Simulation summary

| Crystal | Symmetry | Case | Functional | Remark | Highest Γ-point phonon frequency [cm⁻¹] | experiment |
|---|---|---|---|---|---|---|
| SrNiTeO6 | P312 | - | SevenNet-0+D3(BJ) (machine-learned potential) | without LO-TO splitting | 632 | - |
| HfTaIn4 | P4/mmm | +2% biaxial strain in the (001) plane | DFT-PBEsol | without LO-TO splitting | 169 | - |
| In4GaAs5 | Imm2 | - | DFT-PBEsol | without LO-TO splitting | 242 | In0.8Ga0.2As (alloy, F-43m): highest zone-centre phonon = 250 cm⁻¹ (far-infrared reflectivity) |
| AgAl7 | Pmmm | - | DFT-PBEsol | without LO-TO splitting | 314 | - |
| Y2BiTe | R-3m | - | DFT-r2SCAN | without LO-TO splitting | 161 | - |
| In5NP3As | Imm2 | - | GFN1-xTB (tight binding) | without LO-TO splitting | 385 | - |
| Zr2AgIn | P4/mmm | - | DFT-PBEsol | without LO-TO splitting | 185 | - |
| Lu3HfPd4 | Cm | under uniaxial strain of +0.8% in the [001] direction | PET-OMat-S (machine-learned potential) | without LO-TO splitting | 153 | - |
| BaMn2BiAs | I4mm | - | DFT-PBEsol | not the ground state; without LO-TO splitting | 274 | - |
| La2AgCd3 | P-6m2 | at 1.5 GPa | DFT-r2SCAN | without LO-TO splitting | 141 | - |
| SrBaBr2 | R-3m | - | DFT-r2SCAN | without LO-TO splitting | 126 | - |
| Ga2Te3 (gallium sesquitelluride) | I41md | (001) in-plane biaxial strain of -1.5% | DFT-r2SCAN | without LO-TO splitting | 258 | - |
| AgSeF6 | Fm-3m | - | DFT-r2SCAN | without LO-TO splitting | 474 | - |
| MnCo2Sn3 | Cmmm | +2% biaxial strain parallel to (100), zero out-of-plane strain | DFT-PBEsol | without LO-TO splitting | 254 | - |
| Cd5SSeTe3 | R3m | - | PET-OMAD-S (machine-learned potential) | without LO-TO splitting | 267 | - |
| Ge3Si11 | R3m | under uniaxial strain of +1.6% in the [1-100] direction | DFT-r2SCAN | without LO-TO splitting | 501 | - |
| ZnSb2Te | R3m | - | PET-OMAD-S+D3(BJ) (machine-learned potential) | without LO-TO splitting | 207 | - |
| Ga2AlPSb2 | P3m1 | - | PET-OMat-S (machine-learned potential) | without LO-TO splitting | 332 | - |
| La2AuAg3 | Pmm2 | under 1 GPa pressure | DFT-HSE06 | without LO-TO splitting | 157 | - |
| Mn2CoAl | F-43m | +3% biaxial strain in the (110) plane | DFT-PBEsol | doubtful; without LO-TO splitting | 376 | - |
| GaAsS4 | I-4 | lattice parameters set to InAsS4 values | r2SCAN+D4 | without LO-TO splitting | 396 | - |
| Sn2GeSi5 | P3m1 | - | DFT-PBEsol | without LO-TO splitting | 449 | - |
| YClBr2 | C2/m | +2.25% biaxial strain in the (001) plane | rVV10 | without LO-TO splitting | 250 | - |
| GeSi3 | P-6m2 | - | DFT-PBEsol | without LO-TO splitting | 492 | Si0.75Ge0.25 (diamond-type random alloy, Fd-3m): highest zone-centre phonon = 502 cm⁻¹ (film, 300 K, Raman scattering) |